## Hg₂BaAs₂ (I4/mmm)
DFT (r2SCAN) results
ΔEf: -0.47 eV/atom

## NaKB₂O₄ (P1)
DFT (r2SCAN) results
ΔEf: -2.43 eV/atom

## Ga₅Pr₃O₁₂ garnet
DFT (r2SCAN) results
ΔEf: -2.72 eV/atom

## Lu₂CaSe₄ (I4₁/amd)
r2SCAN+rVV10 results
ΔEf: -2.10 eV/atom

## Hf₃GeO₈ (I-42m)
r2SCAN+rVV10 results
ΔEf: -3.37 eV/atom

## CuNaTe (Pnma)
DFT (r2SCAN) results
ΔEf: -0.57 eV/atom

## Mg₂SrN₂ (P-3m1)
DFT (r2SCAN) results
ΔEf: -0.87 eV/atom

## IrHfGe (P31m), spin-restricted
DFT (r2SCAN) results
ΔEf: -0.89 eV/atom

## ZnSrSi (P-6m2)
DFT (PBEsol) results
ΔEf: -0.44 eV/atom

## SnAgTm (P6₃mc)
DFT (r2SCAN) results
ΔEf: -0.61 eV/atom

## Ba₂B₃S₆I (R32)
hybrid DFT (HSE06) results
ΔEf: -1.20 eV/atom

## scheelite strontium tungstate (I4₁/a)
DFT (r2SCAN) results
ΔEf: -2.89 eV/atom
measured: formation enthalpy = -1639 kJ/mol (298 K, Barin's thermochemical tables)

## RbNaO (P4/nmm)
r2SCAN+rVV10 results
ΔEf: -1.27 eV/atom

## RbAsH₂ (Amm2)
r2SCAN+rVV10 results
ΔEf: -0.29 eV/atom

## LaSrLiSe₃ (Imm2)
r2SCAN+rVV10 results
ΔEf: -2.08 eV/atom

## bismuth sodium titanate (Amm2)
DFT (r2SCAN) results
ΔEf: -2.66 eV/atom